Simulation summary

Within DFT (r2SCAN), GeSn$_3$O$_8$ (space group No. 12) is found to have a calculated E$_g$ (direct) of 1.764 eV.
HfWN2 (space group P-3m1) was studied in DFT (r2SCAN) (remark: doubtful), where its Fermi-surface average of v$_F$ equals 3.989 10⁵ m/s.
Within DFT (PBE), TiNi$_4$GeO$_8$ (space group No. 216) is found to have a maximum atom-resolved spin moment of 1.568 μB.
Sb$_2$Se$_2$Te (space group No. 166) ((0001) biaxial strain, ε = +1%) was studied in PBE+D3 (remark: without LO-TO splitting), where its highest Γ-point phonon frequency equals 184 cm^-1.
Within DFT (r2SCAN), Sc$_4$ZnMgO$_8$ (space group No. 216) is found to have an E$_{form}$ of -3.41 eV per atom.
Yb2Ti2O7 (space group Fd-3m) was studied in DFT (PBEsol), where its effective mass of electrons equals 0.99 mₑ.
GeSn$_5$N$_8$ (space group No. 82) was studied in DFT (r2SCAN), where its B$_0$ equals 104 GPa.
MoRuN$_2$ (space group No. 166) was studied in DFT (PBE), where its atomic volume equals 9.9 Å^3/atom.
Within DFT (PBEsol), CaS3 (space group Pmm2) is found to have a Fermi-surface average of v$_F$ of 13.48 10⁵ m/s.
Hg$_2$CdMg$_2$Te$_5$ (space group No. 119) ((110) biaxial strain, ε = +1.5%) was studied in DFT (LDA), where its lattice strain perpendicular to the (110) planes equals -2.083 %.
Within DFT (PBEsol), FeCo9 (space group P-6m2) (at 6 GPa) is found to have an electronic density of states near the Fermi level (within about 0.2 eV) of 0.941 states/eV per atom, a spin polarisation in the vicinity of the Fermi level of -54.13 % and a maximum atom-resolved spin moment of 2.262 μB.
In the lab, unstrained Na2SeO3 (P21/c) shows a volume of 14.03 Å³/atom (293 K, diffraction). Within DFT (PBEsol), Na2SeO3 (space group P321) (+1.5% biaxial strain in the (0001) plane) is found to have an atomic volume of 14.6 Å^3/atom.
Si$_3$C (space group No. 156) ((0001) biaxial strain, ε = +1.6%) was studied in GFN1-xTB (tight binding), where its atomic volume equals 16.8 Å^3/atom.
Within DFT (LDA), AlGa$_2$As$_2$Sb (space group No. 156) (uniaxially strained by +1.5% along [11-20]) is found to have a total energy per atom referenced to zero strain of 1.575 meV atom⁻¹ and a uniaxial normal stress (compression negative) of 1.444 GPa.
In the lab, SbI3 (R-3) at ambient pressure shows an electronic permittivity of 4.4 (along c) and a refractive index of 2.78 (at 589 nm, 298 K). Within PBE+D3(BJ), rhombohedral SbI3 (space group R-3) (at 8 GPa) is found to have a lowest zone-centre optic mode frequency (negative when imaginary) of 47.15 cm^-1, a ⟨ε$_∞$⟩ of 12.66 and an orientationally averaged refractive index in the long-wavelength limit of 3.559.
In$_3$Te$_2$S (space group No. 164) ((0001) biaxial strain, ε = +0.75%) was studied in DFT (PBE), where its calculated band gap equals 0.00 eV.